formula	space group	system	functional	remark	result	measured
monoclinic LiAgF4	P21/c	+3% uniaxial strain along [100]	r²SCAN	-	mean atomic volume 13.0 Å³ per atom	-
monoclinic Pt2SSe3	Cm	+1.6% biaxial strain in the (100) plane	LDA	-	DOS near EF (about ±0.2 eV) 0.213 states/eV per atom; strain energy per atom 5.222 meV per atom; average in-plane stress (tensile positive) 2.796 GPa	-
orthorhombic FeCo2Ni	Cmmm	-0.5% biaxial strain in the (001) plane	PBE	-	magnetization M 1.62 Bohr magnetons per atom	-
orthorhombic LiLaSnP2	Pmmm	-	PBEsol	-	mean atomic volume 20.4 Å³ per atom	-
HfZrO4	P-4m2	-	GW (G0W0@PBE)	-	calculated direct band gap 6.008 eV	-
Pt3Se4Te2	-	isolated sheet	r²SCAN	-	DOS near EF (about ±0.2 eV) 0.225 states/eV per atom	-
WN	F-43m	-	LDA	-	mean atomic volume 12.0 Å³ per atom	WN (P-6m2): volume 10.23 Å³/atom (diffraction)
Cs2AgSbBr6 double perovskite	-	-1% biaxial strain in the (001) plane	LDA	-	strain energy per atom 1.544 meV per atom; average in-plane stress (tensile positive) -0.793 GPa	-
beta-K2CO3	C2/c	-	r²SCAN	-	energy per atom referenced to the P63/mmc structure -12.75 meV per atom	-
tetragonal KHF2	-	-1.5% uniaxial strain along [100]	PBE	-	unit-cell parameter c 6.924 angstrom; ρ 2.291 g/cm^3; mean nearest-neighbour distance 1.560 angstrom; shortest bond length from H to its first coordination sphere 1.152 angstrom; distance from H to its farthest first-shell neighbor 1.152 angstrom; mean strain normal to the load axis 0.474 %	unstrained KHF2 (I4/mcm): a = 5.67, c = 6.81 Å (diffraction); unstrained KHF2 (tetragonal, I4/mcm): density 2.37 g/cm³ (298 K)
trigonal ScInAl2O6	P-3m1	-	revPBE	-	calculated direct band gap 3.262 eV	-
zincblende CdSe	F-43m	-	PBE	-	calculated Eg 0.60 eV	band gap 1.67 eV (zincblende)
rhombohedral Tm2Co6Ga3	R-3c	-	PBE	-	mean atomic volume 15.0 Å³ per atom	-
hexagonal LiCuSi	P-62m	-	r²SCAN	doubtful: it includes the strain energy of another functional's geometry	formation energy per atom -0.08 eV/atom	-
B1 GaP	-	-	GFN1-xTB (tight binding)	-	arithmetic mean of the Voigt and Reuss shear moduli 35.69 GPa; Hill-averaged Young's modulus 93.28 GPa; energy relative to zinc blende 350.7 meV per atom; Voigt-Reuss-Hill Poisson ratio ν_VRH 0.307; polycrystalline longitudinal sound velocity 5.340 km/s; polycrystalline shear wave velocity 2.819 km/s	GaP (F-43m): Young's modulus 140 GPa, longitudinal speed of sound 6.33 km/s, transverse speed of sound 3.75 km/s; GaP (zincblende, F-43m): shear modulus 58 GPa (isotropic polycrystal average), Poisson's ratio 0.307
Li2ScNbRh4	R-3m	-	PBE	-	DOS near EF (about ±0.2 eV) 0.494 states/eV per atom	-